Simulation summary

At the GGA-PBEsol level, NaSnN (space group P63mc) shows a polycrystalline shear modulus in the Voigt-Reuss-Hill approximation of 34.18 GPa, a polycrystalline Young's modulus (Hill) of 85.66 GPa, an elastic tensor component C11 of 161.6 GPa, an elastic tensor component C12 of 39.77 GPa and an elastic tensor component C13 of 14.59 GPa.

According to GGA-PBE, monoclinic Sr₂ScTaO₆ (space group C2/m) has a polycrystalline shear modulus in the Voigt-Reuss-Hill approximation of 76.90 GPa, a polycrystalline Young's modulus (Hill) of 197.0 GPa, a Poisson's ratio from the Hill-averaged bulk and shear moduli of 0.281, a polycrystalline longitudinal sound velocity of 6.415 km/s and an aggregate shear-wave velocity VS of 3.540 km/s.

According to GGA-PBEsol, cubic Ba₂LaTaO₆ (space group Fm3̄m) has a polycrystalline shear modulus in the Voigt-Reuss-Hill approximation of 48.82 GPa, a polycrystalline Young's modulus (Hill) of 130.8 GPa, an elastic tensor component C11 of 272.0 GPa, an elastic tensor component C12 of 68.53 GPa and an elastic tensor component C44 of 28.40 GPa.

At the EAM (force field) level, γ-TiAl (space group P4/mmm) shows a polycrystalline shear modulus in the Voigt-Reuss-Hill approximation of 22.52 GPa, a polycrystalline Young's modulus (Hill) of 61.02 GPa, an elastic tensor component C11 of 137.4 GPa, an elastic tensor component C12 of 42.42 GPa, an elastic tensor component C13 of 55.75 GPa and an elastic tensor component C33 of 72.67 GPa. When TiAl (L1_0 (gamma), P4/mmm) is measured, the Young's modulus is 176.9 GPa (polycrystal, 298 K, single-phase, composition off-stoichiometric, as extruded, tensile test). When TiAl (γ, P4/mmm) is measured, the shear modulus is 70.1 GPa.

According to MACE-MPA-0 (machine-learned potential), rhombohedral Al₄PAs₂Sb (space group R3m) has a polycrystalline shear modulus in the Voigt-Reuss-Hill approximation of 33.13 GPa, a polycrystalline Young's modulus (Hill) of 86.72 GPa, an elastic tensor component C11 of 124.7 GPa, an elastic tensor component C12 of 52.34 GPa, an elastic tensor component C13 of 47.49 GPa and an elastic tensor component C33 of 135.6 GPa.

According to GFN1-xTB (tight binding), Al4PAs3 (space group Pc) has a polycrystalline shear modulus in the Voigt-Reuss-Hill approximation of 30.64 GPa, a polycrystalline Young's modulus (Hill) of 79.96 GPa, a Poisson's ratio from the Hill-averaged bulk and shear moduli of 0.305, an empirically estimated Vickers hardness of 4.627 GPa, a polycrystalline longitudinal sound velocity of 5.580 km/s and an aggregate shear-wave velocity VS of 2.957 km/s.

At the PET-MAD-S 1.6+D3(BJ) (machine-learned potential) level, orthorhombic TaNbP₂ (space group Imm2) shows a polycrystalline shear modulus in the Voigt-Reuss-Hill approximation of 101.2 GPa, a polycrystalline Young's modulus (Hill) of 254.1 GPa, a Poisson's ratio from the Hill-averaged bulk and shear moduli of 0.256, a polycrystalline longitudinal sound velocity of 5.867 km/s, an aggregate shear-wave velocity VS of 3.362 km/s and a θD^el of 445.3 K.

According to MACE-MPA-0 (machine-learned potential), ZnSiSe3 (space group R3c) (on the lattice of ZnSiS3) has a polycrystalline shear modulus in the Voigt-Reuss-Hill approximation of 23.95 GPa, a polycrystalline Young's modulus (Hill) of 68.37 GPa, an elastic tensor component C11 of 200.4 GPa, an elastic tensor component C12 of 141.7 GPa, an elastic tensor component C13 of 129.2 GPa and an elastic tensor component C33 of 212.8 GPa.

At the PBE+D3 level, L12 LaSn₃ (space group Pm3̄m) shows a polycrystalline shear modulus in the Voigt-Reuss-Hill approximation of 27.83 GPa, a polycrystalline Young's modulus (Hill) of 71.92 GPa, an elastic tensor component C11 of 83.26 GPa, an elastic tensor component C12 of 44.90 GPa, an elastic tensor component C44 of 35.71 GPa and a Poisson's ratio from the Hill-averaged bulk and shear moduli of 0.292. Experimentally, LaSn3 (Pm-3m) has a Young's modulus of 64 GPa (nanoindentation), a C11 of 70.5 GPa (295 K, inelastic neutron scattering), a C12 of 42 GPa (295 K, inelastic neutron scattering) and a C44 of 33.5 GPa (295 K, inelastic neutron scattering).

According to PET-OMat-S (machine-learned potential), triclinic SnC₈Si (space group P1) (P1-ordered, unlike-pair fraction 80%) has a polycrystalline shear modulus in the Voigt-Reuss-Hill approximation of 199.6 GPa, a polycrystalline Young's modulus (Hill) of 474.1 GPa, a highest Gamma-point phonon wavenumber of the calculated cell of 1110 cm-1 and a total energy with respect to the Cm-ordered phase of 27.08 meV/atom.

According to MACE-MPA-0 (machine-learned potential), wurtzite MgO (space group P63mc) has a polycrystalline shear modulus in the Voigt-Reuss-Hill approximation of 49.89 GPa, a polycrystalline Young's modulus (Hill) of 131.5 GPa, an elastic tensor component C11 of 204.2 GPa, an elastic tensor component C12 of 101.5 GPa, an elastic tensor component C13 of 88.68 GPa and an elastic tensor component C33 of 141.2 GPa. Experiment gives MgO (Fm-3m) a Young's modulus of 300 GPa (298 K). Experiment gives MgO (periclase, Fm-3m) a shear modulus of 130.3 GPa (298 K, isotropic average).

At the MACE-MPA-0 (machine-learned potential) level, monoclinic AuAg₉InBi (space group Pm) shows a polycrystalline shear modulus in the Voigt-Reuss-Hill approximation of 17.23 GPa, a polycrystalline Young's modulus (Hill) of 47.79 GPa, a Poisson's ratio from the Hill-averaged bulk and shear moduli of 0.387, a polycrystalline longitudinal sound velocity of 2.965 km/s, an aggregate shear-wave velocity VS of 1.275 km/s and a θD^el of 159.4 K.

At the GGA-PBEsol level, CdHgSTe (space group R3m) (remark: doubtful) shows a polycrystalline shear modulus in the Voigt-Reuss-Hill approximation of 12.37 GPa, a polycrystalline Young's modulus (Hill) of 34.16 GPa, an elastic tensor component C11 of 66.29 GPa, an elastic tensor component C12 of 39.68 GPa, an elastic tensor component C13 of 33.92 GPa and an elastic tensor component C33 of 81.07 GPa.

According to LDA, Al2NP (space group P3m1) has a polycrystalline shear modulus in the Voigt-Reuss-Hill approximation of 57.94 GPa, a polycrystalline Young's modulus (Hill) of 150.0 GPa, an elastic tensor component C11 of 194.5 GPa, an elastic tensor component C12 of 81.76 GPa, an elastic tensor component C13 of 72.35 GPa and an elastic tensor component C33 of 259.5 GPa.

At the PET-OMat-S (machine-learned potential) level, tetragonal Co₂NiCu (space group I4/mmm) shows a polycrystalline shear modulus in the Voigt-Reuss-Hill approximation of 71.90 GPa, a polycrystalline Young's modulus (Hill) of 190.7 GPa, an elastic tensor component C11 of 233.8 GPa, an elastic tensor component C12 of 181.9 GPa, an elastic tensor component C13 of 143.0 GPa and an elastic tensor component C33 of 244.3 GPa.

At the SevenNet-0 (machine-learned potential) level, Li3PO4 (space group I4/mmm) shows a polycrystalline shear modulus in the Voigt-Reuss-Hill approximation of 81.55 GPa, a polycrystalline Young's modulus (Hill) of 190.1 GPa, an elastic tensor component C11 of 252.3 GPa, an elastic tensor component C12 of 62.53 GPa, an elastic tensor component C13 of 56.19 GPa and an elastic tensor component C33 of 94.45 GPa.

At the GGA-PBEsol level, hexagonal WMo₇N₈ (space group P6̄m2) shows a polycrystalline shear modulus in the Voigt-Reuss-Hill approximation of 237.3 GPa, a polycrystalline Young's modulus (Hill) of 590.2 GPa, an elastic tensor component C11 of 660.2 GPa, an elastic tensor component C12 of 222.9 GPa, an elastic tensor component C13 of 222.3 GPa and an elastic tensor component C33 of 810.6 GPa.

According to GGA-PBE, hexagonal WSi₂ has a polycrystalline shear modulus in the Voigt-Reuss-Hill approximation of 147.6 GPa, a polycrystalline Young's modulus (Hill) of 362.2 GPa, an elastic tensor component C11 of 423.9 GPa, an elastic tensor component C12 of 79.72 GPa, an elastic tensor component C13 of 143.0 GPa and an elastic tensor component C33 of 414.1 GPa. Experimentally, WSi2 (I4/mmm) has a shear modulus of 204 GPa and a Young's modulus of 468 GPa.

According to MACE-MPA-0 (machine-learned potential), cubic Ca₂MgOsO₆ (space group Fm3̄m) has a polycrystalline shear modulus in the Voigt-Reuss-Hill approximation of 44.20 GPa, a polycrystalline Young's modulus (Hill) of 119.3 GPa, an elastic tensor component C11 of 235.2 GPa, an elastic tensor component C12 of 79.82 GPa and an elastic tensor component C44 of 29.74 GPa.

At the MACE-MPA-0 (machine-learned potential) level, monoclinic PdRuCo₄Pt₂ (space group P2/m) shows a polycrystalline shear modulus in the Voigt-Reuss-Hill approximation of 106.7 GPa and a polycrystalline Young's modulus (Hill) of 274.6 GPa.

At the GGA-PBE level, In2NP (space group P-4m2) shows a polycrystalline shear modulus in the Voigt-Reuss-Hill approximation of 35.57 GPa, a polycrystalline Young's modulus (Hill) of 93.16 GPa, an elastic tensor component C11 of 141.5 GPa, an elastic tensor component C12 of 39.92 GPa, an elastic tensor component C13 of 65.45 GPa and an elastic tensor component C33 of 109.4 GPa.

At the PET-OMat-S (machine-learned potential) level, hexagonal VNbC₂ (space group P6̄m2) shows a polycrystalline shear modulus in the Voigt-Reuss-Hill approximation of 105.0 GPa, a polycrystalline Young's modulus (Hill) of 280.3 GPa, an elastic tensor component C11 of 461.8 GPa, an elastic tensor component C12 of 150.3 GPa, an elastic tensor component C13 of 246.2 GPa and an elastic tensor component C33 of 346.5 GPa.

At the PET-OMat-S (machine-learned potential) level, monoclinic CoNi₃Ge₂Si₂ (space group Pm) shows a polycrystalline shear modulus in the Voigt-Reuss-Hill approximation of 63.19 GPa and a polycrystalline Young's modulus (Hill) of 167.1 GPa.

At the SevenNet-0 (machine-learned potential) level, PtIn4 (space group Im-3m) shows a polycrystalline shear modulus in the Voigt-Reuss-Hill approximation of 8.18 GPa, a polycrystalline Young's modulus (Hill) of 23.59 GPa, an elastic tensor component C11 of 79.30 GPa, an elastic tensor component C12 of 62.97 GPa, an elastic tensor component C44 of 8.19 GPa and a Poisson's ratio from the Hill-averaged bulk and shear moduli of 0.443.

At the r²SCAN+D4 level, zinc-blende BeSe (space group F-43m) shows a polycrystalline shear modulus in the Voigt-Reuss-Hill approximation of 57.17 GPa, a polycrystalline Young's modulus (Hill) of 139.1 GPa, an elastic tensor component C11 of 136.4 GPa, an elastic tensor component C12 of 54.33 GPa and an elastic tensor component C44 of 71.40 GPa.

According to SevenNet-l3i5 (machine-learned potential), MgCuAl4O8 (space group F-43m) has a polycrystalline shear modulus in the Voigt-Reuss-Hill approximation of 69.06 GPa, a polycrystalline Young's modulus (Hill) of 185.2 GPa, an elastic tensor component C11 of 245.8 GPa, an elastic tensor component C12 of 167.4 GPa, an elastic tensor component C44 of 101.0 GPa and a Poisson's ratio from the Hill-averaged bulk and shear moduli of 0.341.

At the r²SCAN level, trigonal In₂AlP₃ (space group P3m1) shows a polycrystalline shear modulus in the Voigt-Reuss-Hill approximation of 39.16 GPa, a polycrystalline Young's modulus (Hill) of 99.89 GPa, an elastic tensor component C11 of 133.9 GPa, an elastic tensor component C12 of 48.28 GPa and an elastic tensor component C13 of 39.35 GPa.

At the MACE-MPA-0 (machine-learned potential) level, monoclinic Zn₄SeSTe₂ (space group P2/m) shows a polycrystalline shear modulus in the Voigt-Reuss-Hill approximation of 26.91 GPa, a polycrystalline Young's modulus (Hill) of 70.40 GPa, a Poisson's ratio from the Hill-averaged bulk and shear moduli of 0.308, a polycrystalline longitudinal sound velocity of 3.935 km/s, an aggregate shear-wave velocity VS of 2.072 km/s and a θD^el of 250.8 K.

According to GGA-PBEsol, trigonal InAlSb₂ (space group P3m1) has a polycrystalline shear modulus in the Voigt-Reuss-Hill approximation of 24.05 GPa, a polycrystalline Young's modulus (Hill) of 61.79 GPa, an elastic tensor component C11 of 82.90 GPa, an elastic tensor component C12 of 33.48 GPa and an elastic tensor component C13 of 24.96 GPa.

At the PET-OMat-S (machine-learned potential) level, Pb3Ge5 (space group Pm) shows a polycrystalline shear modulus in the Voigt-Reuss-Hill approximation of 20.00 GPa, a polycrystalline Young's modulus (Hill) of 51.54 GPa, a Poisson's ratio from the Hill-averaged bulk and shear moduli of 0.289, a polycrystalline longitudinal sound velocity of 3.195 km/s, an aggregate shear-wave velocity VS of 1.741 km/s and a θD^el of 184.1 K.

At the PET-OMat-S (machine-learned potential) level, tetragonal Cu₄CdCaSn₂S₈ (space group P4̄2m) shows a polycrystalline shear modulus in the Voigt-Reuss-Hill approximation of 15.79 GPa, a polycrystalline Young's modulus (Hill) of 43.56 GPa, an elastic tensor component C11 of 78.64 GPa, an elastic tensor component C12 of 55.40 GPa, an elastic tensor component C13 of 51.47 GPa and an elastic tensor component C33 of 68.79 GPa.

At the SevenNet-l3i5 (machine-learned potential) level, orthorhombic SrPbTi₂O₆ (space group Pmm2) shows a polycrystalline shear modulus in the Voigt-Reuss-Hill approximation of 36.31 GPa, a polycrystalline Young's modulus (Hill) of 88.58 GPa, a Poisson's ratio from the Hill-averaged bulk and shear moduli of 0.220, a polycrystalline longitudinal sound velocity of 4.182 km/s, an aggregate shear-wave velocity VS of 2.506 km/s and a θD^el of 342.7 K.